Calculated properties

Formula; Space group; System; Method; Remark; Result; experimental value
rhombohedral GaIn2O6Y; R3, no. 146; -; MACE-MPA-0+D3(BJ) (machine-learned potential); -; volume 12.5 Å³ per atom; -
KTiH3; Pm-3m; -; DFT (r2SCAN); not the ground state; largest spin moment on one atom 1.466 μB; -
hexagonal ReS4Sn; P-6m2, no. 187; -3% uniaxial strain along [1-100]; optB88-vdW; -; density of states within about 0.2 eV of the Fermi level 0.359 states/eV per atom; -
NiCu; Pm-3m; -; DFT-PBE; doubtful; "density of states within about 0.2 eV of the Fermi level 1.239 states/eV per atom; spin polarisation near the Fermi level -49.77 %"; -
MnZnF4; I41/a; -; PET-OMat-S (machine-learned potential); not the ground state; lowest optical phonon at the zone centre (negative if imaginary) 28.40 cm⁻¹; -
orthorhombic CoFeNiPd; Pmmm, no. 47; -1.5% uniaxial strain along [010]; DFT-PBE; -; "density of states within about 0.2 eV of the Fermi level 0.715 states/eV per atom; spin polarisation near the Fermi level -60.16 %; largest spin moment on one atom 2.923 μB; energy relative to the unstrained cell 1.069 meV/atom; uniaxial stress, positive in tension -1.796 GPa"; -
SrAl2TiO6; P4/mmm; on the lattice of SrAl2HfO6; DFT-PBEsol; -; "elastic constant C33 348.4 GPa; elastic constant C44 114.4 GPa; Poisson's ratio (Hill average) 0.231; longitudinal speed of sound in a polycrystal 8.555 km/s; transverse speed of sound in a polycrystal 5.060 km/s; elastic Debye temperature 775.9 K"; -
cubic ceric oxide; -; -; MS2; doubtful; mean electron effective mass 3.49 electron masses; -
monoclinic AlGaInP3; Cm, no. 8; -; DFT-PBE; -; "longitudinal speed of sound in a polycrystal 5.861 km/s; transverse speed of sound in a polycrystal 3.354 km/s; elastic Debye temperature 392.7 K"; -
orthorhombic CdCu3S3Se; Amm2, no. 38; -; PET-MAD-S 1.6 (machine-learned potential); -; lowest optical phonon at the zone centre (negative if imaginary) 43.17 cm⁻¹; -
VNCl; Cmmm; -; DFT-PBE; -; volume 13.8 Å³ per atom; -
trigonal CdPbS2; P3m1, no. 156; on the lattice of PbCdSe2; DFT (LDA); doubtful; hole mass (harmonic mean over directions) 0.861 m_e; -
rock-salt SnSe; Fm-3m; -; DFT (LDA); -; volume 25.6 Å³ per atom; volume 27.27 Å³/atom (diffraction)
Mo4SSe7; Pm; +3% biaxial strain in the (001) plane; GFN1-xTB (tight binding); doubtful: it relaxed to a cell whose proportions differ from the given one's by over 8%; mean electron effective mass 0.92 electron masses; -
cubic elemental manganese; Im-3m, no. 229; -; MACE-MPA-0 (machine-learned potential); -; energy relative to the fcc structure -1.69 meV/atom; -
tetragonal Cl6InLiRb2; P4/mmm, no. 123; -; PW91; -; computed band gap 1.20 eV; -
NiTiSb; F-43m; -; DFT-PBEsol; without LO-TO splitting; highest zone-center phonon frequency 227 cm⁻¹; -
SnGeSi2O8; P1; -; PBE+D3(BJ); -; computed smallest direct gap 2.957 eV; -
monoclinic S8Sn3V; P2/m, no. 10; +0.75% uniaxial strain along [100]; PBE+D3(BJ); -; "density of states within about 0.4 eV of the Fermi level 0.327 states/eV per atom; spin polarisation near the Fermi level 48.40 %; largest spin moment on one atom 0.775 μB; energy relative to the unstrained cell 0.436 meV/atom; uniaxial stress, positive in tension 0.868 GPa"; -
C5Si7; P3m1; at 1.5 GPa; DFT-PBEsol; -; density of states within about 0.4 eV of the Fermi level 0.181 states/eV per atom; -
rhombohedral AgInLi4Pb2; R-3m, no. 166; -; DFT-PBE; -; density of states within about 0.2 eV of the Fermi level 0.323 states/eV per atom; -
GeSi2O6; C222; +1% uniaxial strain along [001]; DFT (LDA); -; volume 14.4 Å³ per atom; -
GeBiSbS4; -; sheet, +4% uniaxial strain in its plane, at right angles to a shortest lattice vector; DFT (r2SCAN); doubtful: so small a gap may close between the k-points; computed band gap 0.03 eV; -
tetragonal ordered Hf0.5Zr0.5O2; P-4m2, no. 115; -; DFT-PBE; -; "lattice constant a 3.605 Å; lattice constant c 5.262 Å; density 8.104 g/cm³; mean distance to the nearest neighbour 2.069 Å; shortest distance from Hf to its first shell of neighbours 2.065 Å; longest distance from Hf to its first shell of neighbours 2.065 Å"; -
tetragonal ordered Cd0.5Zn0.5Te; P-4m2, no. 115; +2.4% biaxial strain in the (110) plane, other dimensions held; PBE0@PBE; -; computed band gap 2.14 eV; -
monoclinic tungsten(IV) oxide; P21/c, no. 14; -; DFT (r2SCAN); doubtful: it includes the strain energy of another functional's geometry; formation energy -1.79 eV per atom; formation enthalpy -580 kJ/mol (298 K)
delta′-niobium(III) nitride; P63/mmc, no. 194; -; AM05; -; "density of states within about 0.2 eV of the Fermi level 0.202 states/eV per atom; mean Fermi velocity 4.748 10⁵ m/s"; -
HfSSe5Sn2; -; sheet, +0.75% biaxial strain in its plane; DFT-PBEsol; -; "energy relative to the unstrained cell 1.033 meV/atom; mean in-plane stress, positive in tension 0.571 N/m"; -
tetragonal InLa2Ni2; P4/mbm, no. 127; +1.5% shear strain between [110] and [001]; DFT (LDA); -; computed band gap 0.00 eV; unstrained InLa2Ni2 (P4/mbm): band gap 0 eV (a metal, no gap)
tetragonal Ga2Pd2Sm; I4/mmm, no. 139; -1% biaxial strain in the (110) plane; DFT (LDA); -; "lattice constant a 4.068 Å; lattice constant c 10.71 Å; density 9.423 g/cm³; mean distance to the nearest neighbour 2.603 Å; shortest distance from Pd to its first shell of neighbours 2.476 Å; longest distance from Pd to its first shell of neighbours 2.476 Å"; unstrained Ga2Pd2Sm (I4/mmm): a = 4.217, c = 10.414 Å (298 K, diffraction)
monoclinic I2O6S; C2/c, no. 15; +2.25% shear strain between [010] and [100]; PET-OMat-S+D3(BJ) (machine-learned potential); -; "energy relative to the unstrained cell 1.024 meV/atom; shear stress 0.877 GPa"; -
GeSb4SnTe8; -; sheet, -1.6% uniaxial strain in its plane, at right angles to a shortest lattice vector; DFT-PBE; -; "lattice constant a 4.326 Å; lattice constant b 7.352 Å; mean distance to the nearest neighbour 2.987 Å; height between the outermost atoms 11.42 Å; shortest distance from Ge to its first shell of neighbours 2.788 Å; longest distance from Ge to its first shell of neighbours 2.838 Å"; -